First-principles data

Calculations on an In-on-Cd substitution (In_{Cd}) in tetragonal Cd4HgTe5 (#82) (1 of 12 replaced) with revPBE yield a theoretical widest band gap in the vicinity of the Fermi level of 0.516 eV and a theoretical highest occupied to lowest unoccupied eigenvalue gap of 0.000 eV. As measured, undoped Cd4HgTe5 (alloy, F-43m) has a band gap of 1.05 eV (300 K, optical transmission).

With HSE06@PBE, we obtain for tetragonal Cs2FI (#127) a theoretical widest band gap in the vicinity of the Fermi level of 4.114 eV and a theoretical highest occupied to lowest unoccupied eigenvalue gap of 4.114 eV.

With HSE06@PBE, we obtain for monoclinic AlBN2 (#8) a theoretical widest band gap in the vicinity of the Fermi level of 4.255 eV and a theoretical highest occupied to lowest unoccupied eigenvalue gap of 4.255 eV.

Calculations on CdZnS2 (R3m) with mBJ yield a theoretical widest band gap in the vicinity of the Fermi level of 2.786 eV and a theoretical highest occupied to lowest unoccupied eigenvalue gap of 2.786 eV.

With GGA-PBEsol, we obtain for S substituting for P (next to 1 Al and 3 Ga) in Ga2AlP3 (Imm2) (16.7% S) a theoretical widest band gap in the vicinity of the Fermi level of 1.450 eV and a theoretical highest occupied to lowest unoccupied eigenvalue gap of 0.000 eV.

Calculations on a neutral Ge vacancy (V_{Ge}) in monoclinic GeSi3O8 (#10) (calculated in a cell of 48 atoms) with HSE (remark: doubtful: the step to a band edge, which was taken from another method's bands, may not hold here) yield a theoretical widest band gap in the vicinity of the Fermi level of 4.547 eV and a theoretical highest occupied to lowest unoccupied eigenvalue gap of 0.000 eV.

With TPSS, we obtain for tetragonal SiGe5N8 (#82) a theoretical widest band gap in the vicinity of the Fermi level of 2.373 eV and a theoretical highest occupied to lowest unoccupied eigenvalue gap of 2.373 eV.

With optB88-vdW, we obtain for a C-on-P substitution (C_{P}) in orthorhombic Y2PF3 (#65) (1 of 4 replaced) a theoretical widest band gap in the vicinity of the Fermi level of 0.791 eV and a theoretical highest occupied to lowest unoccupied eigenvalue gap of 0.791 eV.

With PBE+U, we obtain for a vanadium-on-Mo substitution (site 2 of 2) in beta′-MoO3 (1 of 8 replaced) (remark: doubtful: the moment doesn't fit the electron count, so bands are partly filled on this k-mesh) a theoretical widest band gap in the vicinity of the Fermi level of 1.018 eV and a theoretical highest occupied to lowest unoccupied eigenvalue gap of 0.000 eV. When undoped MoO3 (Pnma) is measured, the band gap is 2.8 eV (powder, diffuse reflectance).

With HSE, we obtain for I-AuBr (#141) a theoretical widest band gap in the vicinity of the Fermi level of 2.482 eV and a theoretical highest occupied to lowest unoccupied eigenvalue gap of 2.482 eV.

Calculations on orthorhombic Sn3SiO8 (#65) with HSE06@PBE yield a theoretical widest band gap in the vicinity of the Fermi level of 2.723 eV and a theoretical highest occupied to lowest unoccupied eigenvalue gap of 2.723 eV.

With HSE06@PBE, we obtain for a neutral O vacancy (V_{O}) (site 6 of 6) in triclinic SnSiGeO6 (#1) (calculated in a cell of 27 atoms) a theoretical widest band gap in the vicinity of the Fermi level of 4.418 eV and a theoretical highest occupied to lowest unoccupied eigenvalue gap of 4.418 eV.

Calculations on a Sb-on-Si substitution (Sb_{Si}) (site 1 of 2) in monoclinic GeSi2N4 (#11) (25% Sb substitution) with HSE yield a theoretical widest band gap in the vicinity of the Fermi level of 0.839 eV, a theoretical highest occupied to lowest unoccupied eigenvalue gap of 0.653 eV, a total magnetic moment per cell of 0.997 Bohr magnetons and a maximum local spin moment of 0.299 Bohr magnetons.

With HSE, we obtain for a Br-on-Se substitution (Br_{Se}) in orthorhombic WMo3S6Se2 (#25) (1 of 4 replaced) a theoretical widest band gap in the vicinity of the Fermi level of 0.647 eV, a theoretical highest occupied to lowest unoccupied eigenvalue gap of 0.000 eV, a total magnetic moment per cell of 1 Bohr magnetons and a maximum local spin moment of 0.355 Bohr magnetons.

With HSE06@PBE, we obtain for a neutral Ga-on-Al antisite (Ga_{Al}) in monoclinic GaAlO3 (#9) (calculated in a cell of 30 atoms) a theoretical widest band gap in the vicinity of the Fermi level of 5.091 eV and a theoretical highest occupied to lowest unoccupied eigenvalue gap of 5.091 eV. In the lab, GaAlO3 (alloy, R-3c) shows a band gap of 6.45 eV (film, XPS energy-loss onset).

With HSE, we obtain for Sb substituting for Hf in 1T-HfS2 (P-3m1) (under +3% of biaxial strain in the (0001) plane, 1 in 9) a theoretical widest band gap in the vicinity of the Fermi level of 1.432 eV, a theoretical highest occupied to lowest unoccupied eigenvalue gap of 0.346 eV and a maximum local spin moment of 0.046 Bohr magnetons. As measured, undoped HfS2 (1T layered, P-3m1) has a band gap of 2.0 eV.

Calculations on a neutral Al vacancy (V_{Al}) in wurtzite AlP (#186) (calculated in a cell of 36 atoms) with AM05 (remark: doubtful: the moment doesn't fit the electron count, so bands are partly filled on this k-mesh) yield a theoretical widest band gap in the vicinity of the Fermi level of 1.602 eV and a theoretical highest occupied to lowest unoccupied eigenvalue gap of 0.000 eV. Measurements on undoped AlP (zincblende, F-43m) find a band gap of 2.45 eV (298 K, indirect).

Calculations on a Se-on-Cl substitution (Se_{Cl}) (next to 4 Br, 4 Cl and 3 La) in monoclinic La2Cl3Br3 (#6) (8.33% Se substitution) with HSE yield a theoretical widest band gap in the vicinity of the Fermi level of 2.699 eV, a theoretical highest occupied to lowest unoccupied eigenvalue gap of 1.727 eV, a total magnetic moment per cell of 1 Bohr magnetons and a maximum local spin moment of 0.510 Bohr magnetons.

With HSE06@PBE, we obtain for monoclinic GeSi2O6 (#5) a theoretical widest band gap in the vicinity of the Fermi level of 6.689 eV and a theoretical highest occupied to lowest unoccupied eigenvalue gap of 6.689 eV.

With r²SCAN, we obtain for Ga substituting for Hf in Mg2GeHfO6 (R3) (1 in 4) a theoretical widest band gap in the vicinity of the Fermi level of 4.698 eV and a theoretical highest occupied to lowest unoccupied eigenvalue gap of 0.000 eV.

With LDA, we obtain for a N-on-O substitution (N_{O}) (3-fold site) in orthorhombic ScHO2 (#36) (6.25% N substitution) (remark: doubtful: the cells may differ in a second way, such as a distortion that only some of them made, so their differences needn't come from the stated change) a theoretical widest band gap in the vicinity of the Fermi level of 3.828 eV and a theoretical highest occupied to lowest unoccupied eigenvalue gap of 0.381 eV.

Calculations on Cl substituting for O (site 2 of 3) in ScInAl2O6 (P-3m1) (1 in 24) with LAK yield a theoretical widest band gap in the vicinity of the Fermi level of 3.417 eV and a theoretical highest occupied to lowest unoccupied eigenvalue gap of 0.000 eV.

With GGA-PBEsol, we obtain for SiGeO4 (P1) a theoretical widest band gap in the vicinity of the Fermi level of 4.144 eV and a theoretical highest occupied to lowest unoccupied eigenvalue gap of 4.144 eV.

With HSE, we obtain for trigonal WMoSe2Te2 (#156) a theoretical widest band gap in the vicinity of the Fermi level of 1.054 eV and a theoretical highest occupied to lowest unoccupied eigenvalue gap of 1.054 eV.